DFT results

WLi3O3F3 (C2/m, No. 12) was studied in r2SCAN+rVV10, where its calculated E_gap equals 1.24 eV.
Within HSE06+D3, Mg3SbAs (C2/m, No. 12) is found to have a formation energy from the elements of -0.57 eV atom⁻¹.
BeIr3Hf3Si2 (P-62m, No. 189) was studied in DFT-r2SCAN, where its average volume per atom equals 15.1 Å³/atom.
TiPdS2 (R-3m, No. 166) was studied in DFT-r2SCAN, where its average volume per atom equals 18.3 Å³/atom.
Within r2SCAN+U, Fe3Ca5O12 (P-1, No. 2) is found to have a mass density of 4.06 g/cc.
Within a test of r2SCAN+U's magnetic order (no splitting calculated), huntite-type LaFe3B4O12 is found to have a mean altermagnetic spin-splitting energy calculated with the HSE06 hybrid functional of 0.000 eV.
ordered Rb0.5K0.5Te (P-6m2, No. 187) was studied in DFT-r2SCAN, where its net spin moment equals 0.00 Bohr magnetons per atom.
RhLaSr (Pnma, No. 62) was studied in DFT-PBE, where its formation energy from the elements equals -0.42 eV atom⁻¹.
Within DFT-r2SCAN, Al4RuGd (Cmcm, No. 63) is found to have a net spin moment of 0.00 Bohr magnetons per atom.
In the lab, NaPF6 (Fm-3m) shows a density of 2.369 g/cm³ (298 K). NaPF6 (Fm-3m, No. 225) was studied in DFT-r2SCAN, where its mass density equals 2.39 g/cc and its atomisation energy per atom equals 4.17 eV atom⁻¹.
Within DFT-r2SCAN, Th2SiO6 (C2/c, No. 15) is found to have a net spin moment of 0.00 Bohr magnetons per atom.
In experiments on TiNiO3 (R-3), the saturation moment per atom is 0.446 μB (in a saturating field, 1.5 K, pulsed-field magnetisation). LiNbO3-type TiNiO3 was studied in DFT-r2SCAN, where its net spin moment equals 0.00 Bohr magnetons per atom.
Within DFT-HSE06, ordered Rb0.5K0.5CaP (P4/nmm, No. 129) is found to have a calculated E_g (direct) of 2.63 eV.
Within DFT-r2SCAN, kagome metal Bi5Ti3Cs is found to have a bulk modulus B_0 of 26 GPa.
In the lab, BiSeBr (Pnma) shows an optical gap of 1.54 eV (light polarised E perpendicular to c). BiSeBr (P3m1) was studied in DFT-HSE06, where its calculated E_gap equals 1.85 eV.
PbHgF4 (I41/amd) was studied in DFT-HSE06, where its calculated E_gap equals 3.98 eV.
Within DFT-r2SCAN, LiBaMg (P4122) is found to have an energy relative to competing phases of 21 meV/atom.
Within DFT-r2SCAN, FeAg2O2 (P-3m1, No. 164) is found to have a formation energy from the elements of -0.87 eV atom⁻¹.
Within DFT-r2SCAN, VRu2TlO8 (C2, No. 5) is found to have a mass density of 5.72 g/cc and an atomisation energy per atom of 4.94 eV atom⁻¹.
Within DFT-r2SCAN, Al2Zn9Ni6La2 (R-3m, No. 166) is found to have an average volume per atom of 15.0 Å³/atom.
Al3BO6 (P1) was studied in DFT-r2SCAN, where its net spin moment equals 0.00 Bohr magnetons per atom.
Within HSE06+D3, NbS2Br2 (C2/m, No. 12) is found to have an average volume per atom of 22.9 Å³/atom.
Ag2RbF7 (C2/c, No. 15) (spin-unpolarized) was studied in DFT-r2SCAN, where its mass density equals 4.36 g/cc and its atomisation energy per atom equals 2.88 eV atom⁻¹.
Mn2NaSbTe (I41md, No. 109) was studied in r2SCAN+rVV10, where its mass density equals 4.73 g/cc, its energy relative to competing phases equals 40 meV/atom and its atomisation energy per atom equals 3.20 eV atom⁻¹.